ZrAl3-type MnPd3, +1% biaxial strain in the (100) plane by r²SCAN -> lattice constant c 15.76 Å, density 10.33 g/cm³, mean distance to the nearest neighbour 2.754 Å, shortest distance from Mn to its first shell of neighbours 2.745 Å, longest distance from Mn to its first shell of neighbours 2.810 Å, strain normal to the (100) plane -1.436 % [expt.: unstrained MnPd3 (I4/mmm): a = 3.913, c = 15.496 Å (diffraction)]